Simulation summary

Task: estimate the a test of r2SCAN+rVV10's magnetic order (no splitting calculated) result for NaAgHgCl5 (Cc).
Answer: mean altermagnetic spin-splitting energy calculated with the HSE06 hybrid functional 0.000 eV

Q: What does r2SCAN+U give for Co₂FeTaO₆ (R3, rhombohedral)?
A: The formation energy per atom is -2.05 eV/atom.

Task: estimate the r2SCAN+U result for Hg₂FeWO₆ (P1̄, triclinic).
Answer: formation energy per atom -1.36 eV/atom

Q: What does r2SCAN meta-GGA give for Hf₂V₃Ga (P6₃/mmc, hexagonal) (non-spin-polarized)?
A: The volume is 16.4 Å³ per atom.

Task: estimate the r2SCAN+rVV10 result for palladium trichloride (C2/m, monoclinic).
Answer: volume 21.6 Å³ per atom

Q: What does r2SCAN meta-GGA give for Sc₃Hf₂AuGa₃ (P6₃/mcm, hexagonal)?
A: The theoretical density is 8.42 g/cm^3, the decomposition energy ΔEd (compound minus competing phases) is 115 meV atom⁻¹, the cohesive energy (E_coh) is 4.63 eV/atom and the DOS(EF) is 1.04 per eV per atom.

Q: What does HSE06 hybrid DFT give for tetragonal potassium hydrogen difluoride?
A: The computed E_gap is 9.53 eV.

Measurements on BiCuOS (P4/nmm) find a band gap of 1.07 eV (powder, infrared diffuse reflectance) and a band gap of 1.07 eV (approximate).
Q: What does HSE06+D3 give for bismuth copper oxysulfide (P4/nmm, tetragonal)?
A: The computed smallest direct gap is 1.86 eV, the computed Eg^SOC is 1.19 eV, the theoretical density is 8.74 g/cm^3 and the decomposition energy ΔEd (compound minus competing phases) is -61 meV atom⁻¹.

Task: estimate the r2SCAN+U+rVV10 result for NbWI2Cl4 (P-1).
Answer: theoretical density 4.71 g/cm^3 and decomposition energy ΔEd (compound minus competing phases) 105 meV atom⁻¹

Q: What does DFT (PBE) give for CrTiV3N5 (Imm2)?
A: The magnetization M is 0.00 μB/atom.

As measured, Ni(IO3)2 (phase not stated) has a formation enthalpy of -521 kJ/mol (298 K).
Q: What does r2SCAN+rVV10 give for nickel(II) iodate (P2₁, monoclinic)?
A: The formation energy per atom is -0.58 eV/atom.

Q: What does r2SCAN+rVV10 give for Eu₂O₂Br (C2/m, monoclinic)?
A: The formation energy per atom is -3.06 eV/atom.

Task: estimate the HSE06 hybrid DFT result for Tl₂BaHgSe₄ (I222, orthorhombic).
Answer: computed smallest direct gap 2.09 eV

Task: estimate the r2SCAN meta-GGA result for copper thiocyanate (P6₃mc, hexagonal).
Answer: formation energy per atom 0.14 eV/atom

Q: What does r2SCAN+rVV10 give for Ca₇Se₆Cl₂ (P4/mmm, tetragonal)?
A: The formation energy per atom is -2.37 eV/atom.

Q: What does r2SCAN meta-GGA give for K3Li3As2 (R-3m)?
A: The theoretical density is 2.11 g/cm^3, the decomposition energy ΔEd (compound minus competing phases) is 35 meV atom⁻¹ and the cohesive energy (E_coh) is 2.25 eV/atom.